compound & symmetry & case & measured & method & remark & result \\
\hline
Cu2InGaO4 & Pnnm & +2% biaxial strain in the (100) plane, other dimensions held & - & LDA & - & calculated minimum direct band gap 0.216 eV \\
NbWC2 & Pmmm, orthorhombic & P = 3 GPa & - & revPBE & - & V/N 12.1 Å³ per atom \\
TiNb3Ru4 & Cmmm, orthorhombic & - & - & r2SCAN+rVV10 & - & near-Fermi-level density of states (DOS, window half-width ≈ 0.2 eV) 0.978 states/eV per atom \\
TaP4 & P4/mmm & - & - & GGA-PBE & - & V/N 16.9 Å³ per atom \\
cobalt & Fm-3m, cubic & - & Debye temperature 410 K (cubic); Co (P63/mmc): longitudinal speed of sound 5.73 km/s (polycrystal), transverse speed of sound 3000 m/s & MACE-MPA-0 (machine-learned potential) & - & polycrystalline longitudinal elastic wave velocity vl 6.215 km s⁻¹; polycrystalline shear wave velocity 3.428 km s⁻¹; Debye temperature from elastic wave velocities 512.9 K \\
ordered Cd0.5Zn0.5Te & R-3m, rhombohedral & - & - & rSCAN & doubtful: it includes the strain energy of another functional's geometry & enthalpy of formation -0.28 eV atom⁻¹ \\
karrooite (magnesium dititanate) & Cmcm, orthorhombic & - & formation enthalpy -2509 kJ/mol (298 K, NIST-JANAF thermochemical tables) & TPSS & doubtful: it includes the strain energy of another functional's geometry & enthalpy of formation -3.06 eV atom⁻¹ \\
RuCo & P3m1, trigonal & - & - & GGA-PBEsol & - & V/N 11.9 Å³ per atom \\
MgCr2Te4 & Fd-3m, cubic & P = 5 GPa & - & r2SCAN+rVV10 & - & compression modulus 76 GPa \\
zincblende cadmium telluride & - & - & band gap 1.4 eV (zincblende) & HSE03 & - & calculated minimum direct band gap 1.363 eV \\
ordered NbMoS2.5Se1.5 & P3m1, trigonal & - & - & PBE+D3(BJ) & - & enthalpy of formation -0.93 eV atom⁻¹ \\
ordered MoSe1.5Te0.5 & P3m1, trigonal & +1% [11-20] uniaxial strain & MoSe1.5Te0.5 (alloy, P63/mmc): optical gap 1.42 eV (1 layer, photoluminescence peak) & LDA & - & calculated electronic band gap 0.51 eV \\
monoclinic hafnium oxide & P21/c, monoclinic & ε_biax = +3% in the (100) plane & unstrained HfO2 (monoclinic, P21/c): smallest direct gap 5.61 eV (powder, 300 K, diffuse reflectance) & GGA-PBE & - & calculated minimum direct band gap 4.100 eV \\
MoRuSi & F-43m, cubic & - & - & PET-OMat-S (machine-learned potential) & - & enthalpy of formation -0.22 eV atom⁻¹ \\
HfPtS4 & P3m1, trigonal & in the HfSnS4 lattice & - & HSE & - & calculated minimum direct band gap 2.287 eV \\
MoPt & P-6m2, hexagonal & -3% biaxial strain in (0001), no Poisson relaxation & - & MEAM (force field) & - & lowest optical-branch frequency at the BZ center (negative for an imaginary mode) 96.58 cm⁻¹ \\